{"formula": "SrAl2Se4", "sg": "Cccm, orthorhombic", "xc": "GGA-PBEsol", "mean atomic volume [Å^3/atom]": 26.0}
{"formula": "ErNbMo4", "sg": "F-43m, cubic", "case": "+2% uniaxial strain along [110]", "xc": "GGA-PBEsol", "mean atomic volume [Å^3/atom]": 17.8}
{"formula": "CuCd2Zn5O8", "sg": "P3m1, trigonal", "xc": "SevenNet-0 (machine-learned potential)", "mean atomic volume [Å^3/atom]": 13.4}
{"formula": "Na3AgS2", "sg": "Ibam, orthorhombic", "case": "+0.5% biaxial strain in the (001) plane", "xc": "SevenNet-l3i5 (machine-learned potential)", "mean atomic volume [Å^3/atom]": 23.9, "measured": "unstrained Na3AgS2 (Ibam): volume = 23.06 Å³/atom (diffraction)"}
{"formula": "Zn2GeP2Cl2", "sg": "C2, monoclinic", "xc": "GGA-PBE", "mean atomic volume [Å^3/atom]": 24.5}
{"formula": "rock-salt CsBr", "sg": "Fm-3m", "xc": "GGA-PBEsol", "mean atomic volume [Å^3/atom]": 46.4}
{"formula": "Ba3HfTi2O9", "sg": "Amm2, orthorhombic", "xc": "SevenNet-l3i5+D3(BJ) (machine-learned potential)", "mean atomic volume [Å^3/atom]": 13.7}
{"formula": "Cd3S2Se", "sg": "P3m1, trigonal", "xc": "r2SCAN meta-GGA", "mean atomic volume [Å^3/atom]": 26.6}
{"formula": "MgGa2N2F2", "sg": "F-43m, cubic", "xc": "GGA-PBE", "mean atomic volume [Å^3/atom]": 12.6}
{"formula": "ordered Ge0.5Si0.5O2", "sg": "P21, monoclinic", "case": "+1% biaxial strain in the (001) plane", "xc": "PET-MAD-S 1.6 (machine-learned potential)", "mean atomic volume [Å^3/atom]": 14.8}
{"formula": "ordered SnS1.5Se0.5", "sg": "P21/m, monoclinic", "case": "-1.5% biaxial strain in the (001) plane", "xc": "PET-OMat-S+D3(BJ) (machine-learned potential)", "mean atomic volume [Å^3/atom]": 23.2}
{"formula": "Mg4CuO5", "sg": "I4/mmm, tetragonal", "xc": "DFT-LDA", "mean atomic volume [Å^3/atom]": 9.2}